Computed values

HSE06 gives Ca₄ZnSe₅ (space group I4̄m2) a calculated bandgap energy of 2.99 eV.
DD-RSH-CAM gives Sr₆ZrO₈ (space group Fm3̄m) (P = 4 GPa) a calculated bandgap energy of 6.99 eV.
PBEsol gives YHSSe (space group P21/m) a calculated bandgap energy of 1.51 eV.
r2SCANh gives Cs₃Au₂Br (space group Immm) (P = 2 GPa) a calculated bandgap energy of 3.13 eV.
r2SCAN+SOC predicts that Y6P3TeS2 (space group C2/m) has a calculated bandgap energy of 0.00 eV.
In the lab, unstrained InGaZnO4 (R-3m) shows a band gap of 3.27 eV (powder, optical gap). RS-DDH predicts that InGaZnO₄ (space group R3m) (+2% equibiaxial strain in (0001)) has a calculated bandgap energy of 3.34 eV.
Measurements on unstrained TaNO (C2/m) find an optical gap of 2.15 eV (roughly, at an unstated temperature). DD-r2SCANH gives γ-TaNO (+1.2% equibiaxial strain in (100)) a calculated bandgap energy of 3.48 eV.
HSE06 gives VAu₄ (space group Fmmm) a calculated bandgap energy of 0.00 eV.
HSE06 predicts that K2CdO2 (space group I4/mmm) has a calculated bandgap energy of 2.98 eV.
HSE06 predicts that BaSrMgIn (space group F4̄3m) has a calculated bandgap energy of 0.00 eV.
HSE06 gives ordered BeSn₀.₅Si₀.₅P₂ (space group I4̄) a calculated bandgap energy of 1.66 eV.
Experimentally, unstrained CdP2 (phase not stated) has a band gap of 2.02 eV. HSE06 predicts that CdP2 (space group Pna21) (-1.5% uniaxial strain along [010], other dimensions held) has a calculated bandgap energy of 2.08 eV.
HSE06 predicts that Ga₂BiAsO₈ (space group Cmmm) (lattice parameters set to Ga₂BiSbO₈ values) has a calculated bandgap energy of 0.67 eV.
As measured, unstrained InN (zincblende, F-43m) has a band gap of 0.61 eV (direct). WC predicts that cubic InN (uniaxially strained by -1% along [110]) has a calculated bandgap energy of 0.00 eV.
Measurements on SrAlSi (phase not stated) find a band gap of 0 eV (a metal, no gap). HSE06 gives SrAlSi (space group P4/nmm) a calculated bandgap energy of 0.00 eV.
HISS predicts that NiW₃B₄ (space group Cm) has a calculated bandgap energy of 0.00 eV.
Experiment gives unstrained W2B (I4/mcm) a band gap of 0 eV (a metal, no gap). HSE06 gives W₂B (space group I4/mcm) (+0.75% equibiaxial strain in (110)) a calculated bandgap energy of 0.00 eV.
In the lab, unstrained In2Ge2O7 (C2/m) shows a band gap of 4.43 eV. HSE06 predicts that monoclinic In₂Ge₂O₇ (+1% equibiaxial strain in (001)) has a calculated bandgap energy of 3.80 eV.
PBEsol+SOC predicts that Sr2CuSi (space group Amm2) has a calculated bandgap energy of 0.00 eV.
M05 gives GeC (space group P6₃mc) (lattice parameters set to SiC values) a calculated bandgap energy of 4.23 eV.
HSE06 predicts that Li₃As (space group Pm3̄n) (lattice parameters set to Li₃P values) has a calculated bandgap energy of 1.49 eV.
PBEsol predicts that SrHfNiAs₂ (space group I4̄m2) has a calculated bandgap energy of 0.00 eV.
r2SCAN+D3(BJ)-ATM predicts that ordered Mg₀.₅Zn₀.₅Te (space group Pmc2₁) has a calculated bandgap energy of 2.21 eV.
Experimentally, unstrained Sb (amorphous) has a band gap of 0.1 eV. r2SCAN+D3(BJ)-ATM predicts that rhombohedral Sb (-1% equibiaxial strain in (112̄0)) has a calculated bandgap energy of 0.00 eV.
GW (G₀W₀@HSE06) predicts that AlPS2TeSe (space group P1) (1 + 1 superlattice) has a calculated bandgap energy of 2.71 eV.
HISS gives CdHg₅S₄Te₂ (space group P3m1) (uniaxially strained by +3% along [112̄0]) a calculated bandgap energy of 0.00 eV.
HSE06 predicts that KAs₄O₆Br (space group P6/mmm) has a calculated bandgap energy of 4.23 eV.
Hartree-Fock gives SbS₂ (space group C2/m) a calculated bandgap energy of 7.12 eV.
Experiment gives CaSi2 (Cc type, tetragonal) at ambient pressure a band gap of 0 eV (a metal, no gap). HSE06 gives AlB2-type CaSi₂ (P = 10 GPa) a calculated bandgap energy of 0.00 eV.
HISS predicts that TaTiSi (space group I4/mmm) has a calculated bandgap energy of 0.00 eV.
r2SCAN predicts that TiTa₅ (space group P2/m) has a calculated bandgap energy of 0.00 eV.
HISS+SOC gives ordered GaTe₀.₂₅Se₀.₅S₀.₂₅ (space group Pm) a calculated bandgap energy of 1.86 eV.